B2PN [I-42d] by an optimally tuned hybrid -> calculated band gap 3.6 eV
MgW6O12 [R-3] by HSE06 -> calculated band gap 2.2 eV
NaSbTe2 [R-3m] by HSE06 -> calculated band gap 1.2 eV [experiment: NaSbTe2 (alloy, Fm-3m): band gap 0.47 eV]
CaAl3SiCON3 [R3m] by r2SCAN -> calculated band gap 3.1 eV
HgZnSi2As4 [I-4] by HSEsol -> calculated band gap 1.5 eV
Rb3KAu3Br [R-3m] by r2SCAN -> calculated band gap 1.5 eV
Mn2ZnAl6Sb6Te3 [P31m] by r²SCAN+rVV10 -> calculated band gap 1.6 eV
BaAu2SiSe4 [I222] by DD-r²SCANH with spin-orbit coupling -> calculated band gap 1.6 eV
InSb by HSE06 -> calculated band gap 0.4 eV [experiment: band gap 0.16 eV]
Au3Sn2Si3P6 [I-43m] by HSE06 -> calculated band gap 0.3 eV
LiInSb2 [Pca2_1] by HSE06 -> calculated band gap 0.3 eV
NaSbSeS [Cc] by HSE06 -> calculated band gap 1.7 eV
ordered GeTe0.75Se0.25 [R-3m] by HSE06 -> calculated band gap 0.3 eV
TiTaO4 [Cmmm] by r2SCAN -> calculated band gap 0.0 eV
SrTiN2 [P4/nmm] by HSE06 -> calculated band gap 2.0 eV [experiment: band gap 1.63 eV (polycrystal, optical absorption edge)]
ordered In0.5Ga0.5As0.5P0.5 [I2_12_12_1] by HSE06 -> calculated band gap 1.3 eV
CuGaSi2As4 [I-42m] by HSE06 -> calculated band gap 0.6 eV
Rb7Na3Er4(IO3)F21 [R3m] by HSE06 (remark: 4f levels left out) -> calculated band gap 6.6 eV
B2F4 [P2_1/c] by HSE06 -> calculated band gap 6.8 eV
La3Ti2Ge4N11 [Pc] by TASK -> calculated band gap 3.6 eV
MgZn2O3 [P3m1] by HSE06 -> calculated band gap 3.0 eV [experiment: MgZn2O3 (alloy, P63mc): band gap 3.99 eV (film, optical transmission)]
Zr3AlB5 [R32] by r2SCAN -> calculated band gap 0.0 eV
NaAg3Si2O6 [Pca21] by HSE06 -> calculated band gap 2.4 eV
NiPtP4 [P2_1/c] by r2SCAN -> calculated band gap 0.1 eV